First-principles data

According to HSE06, ordered GaP$_{0.25}$As$_{0.5}$Sb$_{0.25}$ (I$\bar{4}$) has an a of 5.737 angstrom, a c lattice constant of 11.46 angstrom, a ρ$_{calc}$ of 5.119 g/cc, an average nearest-neighbor distance ⟨d$_{NN}$⟩ of 2.443 angstrom and an avg. distance from Ga to its 4 NNs of 2.486 angstrom.
At the PBEsol level, a neutral O vacancy (site 4 of 4) in VHf2NbO8 (Cmm2) (24-atom cell) shows a density of states N(E) averaged over approximately E$_F$ ± 0.4 eV of 0.361 states/eV per atom, a spin polarization near the Fermi level of 89.10 %, a total magnetic moment per cell of 6.001 μB and a largest single-site spin moment (m$_{max}$) of 2.122 μB.
At the r2SCAN level, a neutral In vacancy (6-fold site) in Ba2In2O5 (Pmm2) (36-atom cell) shows an average outward movement of the atoms coordinating the defect site of 0.078 angstrom and a maximum host-atom displacement Δr$_{max}$ of 0.152 angstrom.
Experiment gives Mo2N (I41/amd) a volume of 11.76 Å³/atom (diffraction). At the r2SCAN level, Mo2N (Pmmn) shows a cell volume per atom of 12.0 Å³/atom.
According to PBEsol, the (100) surface of RuMnCaGe$_2$ (I$\bar{4}$m2) (4.0 Å slab) has an average nearest-neighbor distance ⟨d$_{NN}$⟩ of 2.564 angstrom, a separation of the film's two opposite outermost atomic planes of 3.212 angstrom and a shortest nearest-neighbor distance of 2.410 angstrom.
At the r2SCAN+SOC level, Mo$_2$Ta (Fd$\bar{3}$m) shows an E$_{form}$ of 0.04 eV per atom.
According to LDA, Rh$_2$Ta (Cmmm) has a density of states N(E) averaged over approximately E$_F$ ± 0.2 eV of 0.502 states/eV per atom.
According to PBEsol, neutral B at an interstitial site (B$_{\mathrm{i}}$) in GaPd$_4$La$_2$As$_3$ (P$\bar{4}$m2) (30-atom host supercell) has a density of states N(E) averaged over approximately E$_F$ ± 0.4 eV of 0.424 states/eV per atom.
At the r2SCAN+D3(BJ) level, the (100) surface of CuWTi (P4/nmm) (6.3 Å slab) shows a density of states N(E) averaged over approximately E$_F$ ± 0.2 eV of 0.941 states/eV per atom.
According to r2SCAN+rVV10, a neutral native Mg interstitial (Mg$_{\mathrm{i}}$) in Cd$_4$Mg$_2$S$_5$Se (Cm) (36-atom host supercell) (remark: doubtful) has a total magnetic moment per cell of 0.209 μB and a largest single-site spin moment (m$_{max}$) of 0.061 μB.
According to PET-OMat-S (machine-learned potential), Ti3Rh6FeCo2 (C2/m) (remark: not the ground state) has an E$_{form}$ of -0.50 eV per atom.
According to rev-vdW-DF2, Pb$_6$SeS$_2$Br$_6$ (C2/m) has a direction-averaged hole mass m$_h$ (harmonic mean) of 0.509 m_e.
According to HSE06, the (10$\bar{1}$0) surface of AlY$_6$Te$_2$ (P$\bar{6}$2m) (21.3 Å slab) has a density of states N(E) averaged over approximately E$_F$ ± 0.2 eV of 0.790 states/eV per atom.
According to SG4, Nb$_2$Ba$_3$NaO$_9$ (P$\bar{3}$m1) has a density of states N(E) averaged over approximately E$_F$ ± 0.4 eV of 0.675 states/eV per atom.
According to optB88-vdW, Al$_6$Co$_5$Pt (Cmmm) has a net magnetization of 0.11 μB per atom.
According to SCAN+rVV10, a substitutional Sc impurity at the In site (ScIn) in rock-salt InP (1 out of 16) has a density of states N(E) averaged over approximately E$_F$ ± 0.4 eV of 0.453 states/eV per atom.
At the PBEsol level, the (001) surface of Ni$_5$Pt$_6$Mn (P2/m) (12.9 Å slab) shows a surface energy per unit area of 1.96 J/m².
According to HSE06, In2GaAlS6 (C2/c) has a shortest nearest-neighbor distance of 2.261 angstrom.
According to LDA+U, MnZrSr$_2$O$_6$ (Fm$\bar{3}$m) (remark: not the ground state) has a cell volume per atom of 12.0 Å³/atom.
At the BEEF-vdW level, a substitutional Ga impurity at the Mg site (GaMg) in Hg$_2$MgTe$_3$ (Imm2) (1 out of 5) (remark: doubtful: it includes the strain energy of another functional's geometry) shows a substitutional energy of 1.28 eV.
At the r2SCAN level, a neutral Fe monovacancy (VFe) (7-fold site) in Ga$_2$Fe$_7$Sc$_3$ (C2/m) (36-atom host supercell) shows an average outward movement of the atoms coordinating the defect site of -0.003 angstrom and a maximum host-atom displacement Δr$_{max}$ of 0.191 angstrom.
According to PBEsol, neutral H at an interstitial site (H$_{\mathrm{i}}$) in Cu$_2$K$_3$O$_4$ (Cmcm) (vs. pure elements, 36 atoms/cell) has an energy of formation of -0.57 eV.
At the rVV10 level, a substitutional Zr impurity at the In site (ZrIn) (site 2 of 2) in In$_3$Te$_4$ (R$\bar{3}$m) (1 out of 12) shows a density of states N(E) averaged over approximately E$_F$ ± 0.4 eV of 0.353 states/eV per atom.
According to PBEsol, LaLiIn5 (P4/mmm) has a density of states N(E) averaged over approximately E$_F$ ± 0.4 eV of 0.434 states/eV per atom.
According to PBEsol, Pd$_2$RuTa (P4/mmm) has a density of states N(E) averaged over approximately E$_F$ ± 0.4 eV of 0.656 states/eV per atom.
At the r2SCAN level, Ga$_5$NiPdSr (Imm2) shows an E$_{form}$ of -0.51 eV per atom.
According to OFR2, Ga substituting for Si in Sc3Zn4Si2 (P31m) (1 in 6) (remark: doubtful: it includes the strain energy of another functional's geometry) has a substitutional energy of 0.02 eV.
At the SevenNet-l3i5 (machine-learned potential) level, the (100) surface of Sn$_2$RhLa (Cmcm) (11.3 Å slab) shows a surface energy per unit area of 0.75 J/m².
According to r2SCAN, a neutral Si monovacancy (VSi) in PtSiSb (Pbca) (vs. pure elements, 24 atoms/cell) has an energy of formation of 2.20 eV.
At the SevenNet-l3i5 (machine-learned potential) level, ordered ZnLuAl$_{0.5}$Ga$_{0.5}$SeTe$_3$ (P1) shows an E$_{form}$ of -0.72 eV per atom.
At the rMS-RPBEl level, AgPdLa$_2$Ge$_2$ (P$\bar{6}$m2) (remark: doubtful: it includes the strain energy of another functional's geometry) shows an E$_{form}$ of -0.84 eV per atom.
At the HSE06 level, a neutral native Se interstitial (Se$_{\mathrm{i}}$) in ordered Mg$_{0.25}$Cd$_{0.25}$Zn$_{0.5}$Se (Pmm2) (32-atom host supercell) shows a maximum host-atom displacement Δr$_{max}$ of 1.208 angstrom.